DFT results

formula & space group & system & theory & remark & result & measured \\
\hline
Bi$_{2}$(SeO$_{3}$)$_{2}$(SeO$_{4}$) & C2/c, no. 15 & Sn at the Bi position & the study of a defect (r2SCAN, along one configuration coordinate) & - & FWHM of the defect emission band at 300 K 0.69 eV; HR factor of the defect 24.9 & - \\
alpha-Sr$_{2}$VO$_{4}$ & - & - & r2SCANh & - & theoretical E$_{g}$ 1.63 eV & Sr2VO4 (I4/mmm): band gap 0.2 eV (film, optical conductivity) \\
AgNbO3 & C2/m & - & r2SCAN+rVV10 & - & volumetric mass density 5.97 g/cm3; energy above the convex hull of competing phases 6 meV atom⁻¹; cohesive energy per atom 5.79 eV atom⁻¹ & AgNbO3 (perovskite type): density 6.782 g/cm³ (X-ray cell volume) \\
L21 Co$_{2}$FeAl & - & - & r2SCAN & - & heat of formation -0.39 eV atom⁻¹ & Co2FeAl (alloy, Pm-3m): formation enthalpy -90 kJ/mol (298 K, high-temperature direct synthesis calorimetry) \\
GeO & P2$_{1}$2$_{1}$2$_{1}$, no. 19 & interstitial Cl & the study of a defect (r2SCAN, against HSE06's band edges) & - & defect formation energy E$_{f}$ (E$_{F}$ at midgap, most favorable chemical potentials) 2.16 eV; interstitial E$_{f}$ at E$_{F}$ = E$_{g}$/2 (elemental chemical potential) 0.79 eV & - \\
CoAl15Sn8O32 & P1 & - & r2SCAN & - & compression modulus 62 GPa & - \\
La$_{3}$Ni$_{4}$Si$_{4}$ & Immm, no. 71 & compare: mixture & PBEsol & - & GGA-PBEsol bandgap E$_{g}$ 0.00 eV & band gap 0 eV (a metal, no gap) \\
ordered ZnTe$_{0.5}$S$_{0.5}$ & I$\bar{4}$2d, no. 122 & - & r2SCAN & - & volumetric mass density 5.09 g/cm3; energy above the convex hull of competing phases 39 meV atom⁻¹; cohesive energy per atom 2.78 eV atom⁻¹ & - \\
Pd$_{6}$Ag$_{2}$S & Cmmm, no. 65 & - & HSE06 & - & heat of formation -0.14 eV atom⁻¹ & - \\
Sc2Mn3Ir & C2/m & (31-1) surface & r2SCAN & - & surface energy per unit area 1.86 J/m2 & - \\
CsBSe$_{3}$ & P2$_{1}$/c, no. 14 & - & r2SCAN+rVV10 & - & volumetric mass density 4.48 g/cm3; energy above the convex hull of competing phases -11 meV atom⁻¹; cohesive energy per atom 3.74 eV atom⁻¹ & - \\
Ni$_{5}$Zn & Cmmm, no. 65 & (151) slab & r2SCAN & - & work function 4.63 eV & - \\
Ti2Ta3B6 & Cmmm & - & r2SCAN & - & compression modulus 276 GPa & - \\
Ti4ZnBi2 & I4/mcm & - & r2SCAN+rVV10 & - & heat of formation -0.28 eV atom⁻¹ & - \\
Tb$_{3}$NbO$_{7}$ & Cmcm, no. 63 & - & HSE06 & 4f levels left out & theoretical minimum direct energy gap 4.34 eV & - \\
Mn$_{2}$Pd$_{7}$Sn$_{3}$ & I4/mmm, no. 139 & (116) slab & r2SCAN & - & work function 4.55 eV & - \\
Cd$_{2}$ZnS$_{3}$ & Imm2, no. 44 & (130) slab & r2SCAN+rVV10 & - & surface energy per unit area 0.77 J/m2 & - \\
Pt$_{8}$Ge & I4/mmm, no. 139 & - & r2SCAN & - & magnetic moment 0.00 μ_B/atom & - \\
SnMoO$_{2}$ & C2/m, no. 12 & - & r2SCAN & - & volumetric mass density 6.99 g/cm3 & - \\
Nb$_{2}$In & I4/mmm, no. 139 & (103) slab & r2SCAN & - & work function 4.35 eV & - \\
Pb$_{3}$Mg$_{2}$O$_{8}$ & P6$_{3}$mc, no. 186 & - & HSE06 & - & heat of formation -1.32 eV atom⁻¹ & - \\
Ca$_{4}$PtCu$_{3}$ & Pmm2, no. 25 & - & r2SCAN & - & average volume per atom 23.4 Å3/atom & - \\
MgCu2 & Fd-3m & - & r2SCAN & - & average volume per atom 14.0 Å3/atom & volume 14.42 Å³/atom (diffraction) \\
(SF$_{6}$)$_{7}$(TeF$_{6}$) & Im$\bar{3}$m, no. 229 & - & r2SCAN+rVV10 & - & average volume per atom 14.1 Å3/atom & - \\
Na2NiTiO4 & P2/m & - & r2SCAN+U & - & magnetic moment 0.00 μ_B/atom & - \\
Pt$_{5}$ZnAl$_{2}$ & Cmmm, no. 65 & - & r2SCAN & - & volumetric mass density 15.70 g/cm3; energy above the convex hull of competing phases 4 meV atom⁻¹; cohesive energy per atom 5.47 eV atom⁻¹; DOS at the Fermi level 0.14 per eV per atom & - \\
Ba$_{3}$Pd$_{2}$As$_{3}$ & Cmcm, no. 63 & - & HSE06 & - & theoretical E$_{g}$ 0.00 eV & - \\
LaCuTeS & P2$_{1}$/c, no. 14 & - & r2SCAN & - & clamped-ion permittivity ε$_{∞}$ computed with the r2SCAN functional 10.82 & - \\
strontianite (SrCO3) & Pnma & (101) surface & r2SCAN+rVV10 & - & surface energy per unit area 0.67 J/m2 & - \\
ZrTaRu$_{2}$ & P4/mmm, no. 123 & (212) slab & r2SCAN & - & work function 3.81 eV & - \\
Pd$_{6}$Se & Pnma, no. 62 & (010) slab & r2SCAN+rVV10 & - & work function 4.86 eV & - \\
YRh$_{2}$Si$_{2}$ & I4/mmm, no. 139 & - & r2SCAN & - & heat of formation -1.19 eV atom⁻¹ & - \\